First-principles data

At the SevenNet-0 (machine-learned potential) level, a neutral Ce vacancy (V_Ce) in ceria (CeO2) (No. 225) (24-site supercell, μ_Ce at the Ce-rich limit) shows a formation energy E_f of 16.43 eV. At the MS2 level, Nb-site Mo (Mo_Nb) in NbTaHfC3 (No. 107) (site fraction 1/5) shows a DOS within ~0.4 eV of E_F of 0.300 states/eV per atom. According to DFT-PBEsol, the (0001) D019 InTi3 surface (No. 194) (7.1 Å thick layer) has a mean nearest-neighbor separation of 2.849 Å, a film thickness (nucleus to nucleus) of 5.035 Å and a smallest interatomic separation of 2.830 Å. According to PET-MAD-S 1.6 (machine-learned potential), the (10-10) ε-tantalum nitride surface (No. 189) (10.5 Å thick layer) has a specific surface energy of 3.46 J/m2. At the DFT-r2SCAN level, the (11-20) surface of CoPdNi (P3m1) (5.2 Å film) (remark: doubtful: it includes the strain energy of another functional's geometry) shows a specific surface energy of 1.91 J/m2. According to DFT-r2SCAN, SnGeSi10 (No. 6) has a cell volume per atom of 21.3 Å3/atom. According to DFT-PBE, the (10-10) facet of silicon carbide (SiC) (No. 194) (9.9 Å thick layer) has a work function Φ of 5.96 eV. In experiments on SiC (phase not stated), the work function is 3.5 eV (apparent (Richardson) work function, thermionic emission). At the DFT-PBE level, Al-site Zn (Zn_Al) (3-fold site) in AlGa2N2P (No. 156) (site fraction 1/6) shows a DOS within ~0.4 eV of E_F of 0.061 states/eV per atom. At the DFT-PBEsol level, Ge-site As (As_Ge) (site 4 of 4) in Si3Ge2Sn (No. 156) (site fraction 1/12) shows a cell parameter a of 4.041 Å, a lattice parameter c of 19.71 Å, an average nearest-neighbor distance at the 4-coordinate dopant site of 2.540 Å and a relative change in mean atomic volume of 0.353 %. At the DFT-HSE06 level, Al2GaIn3N6 (No. 8) shows a calculated band gap of 2.04 eV. At the DFT-PBE level, a (110) slab of aluminum (Al) (thickness ≈ 7 Å, Fe substituted for the outermost Al) shows a DOS within ~0.2 eV of E_F of 0.955 states/eV per atom, a spin polarization P close to the Fermi level of -45.13 % and a largest local spin magnetic moment μ_spin of 1.326 μB. According to optB88-vdW, C-site B (B_C) in titanium carbide (TiC) (No. 194) (site fraction 1/16) (remark: doubtful: it includes the strain energy of another functional's geometry) has a substitution energy E_sub of 1.70 eV. At the DFT-PBE level, the (110) AlAgRhRu surface (No. 216) (6.6 Å thick layer) shows a work function Φ of 4.76 eV. According to DFT-PBEsol, CoIrGeSi (No. 4) has a cell volume per atom of 12.7 Å3/atom. According to TPSS, Sn substituting for Ga (next to 2 N) in In2Ga2NAs3 (Pm) (25% Sn) has a calculated max. energy gap near E_F of 0.496 eV and a calculated electronic gap between occupied and empty levels of 0.000 eV. At the EAM (force field) level, AgCo3 (No. 59) shows a cell volume per atom of 12.8 Å3/atom. According to MACE-MPA-0 (machine-learned potential), ZnMg3Cd2O6 (No. 8) has a B_0 of 99 GPa. At the SevenNet-l3i5 (machine-learned potential) level, corundum-type gallium oxide shows a ΔH_f of -1.82 eV/atom. Experimentally, Ga2O3 (C2/m) has a formation enthalpy of -1090 kJ/mol. At the DFT-PBE level, ScYF6 (No. 225) (remark: doubtful) shows a directionally averaged hole effective mass (harmonic mean) of 4.002 m_e. At the TPSS level, As-site S (S_As) in Ga3NPAs (No. 8) (16.7% S doping) shows a DOS within ~0.4 eV of E_F of 0.080 states/eV per atom. According to PBEsol+D3(BJ), the (100) ordered Sn0.5Si0.5O2 surface (No. 113) (6.8 Å thick layer) has an ionization potential (IP) of 7.58 eV. At the HSE06@PBE level, the (001) surface of rock-salt NaF (Fm-3m) (4.7 Å film) shows an electron affinity χ of 1.06 eV. At the PBE+D3(BJ) level, Br substituting for S in rock-salt BaS (Fm-3m) (1 in 16) (remark: doubtful) shows a net μ_spin per cell of 0.000 μB and a largest local spin magnetic moment μ_spin of 0.000 μB. According to mBJ, Al2GaN3 (No. 6) has a calculated band gap of 4.07 eV. In experiments on Al2GaN3 (alloy, P63mc), the band gap is 4.87 eV (film, optical transmittance and reflectance).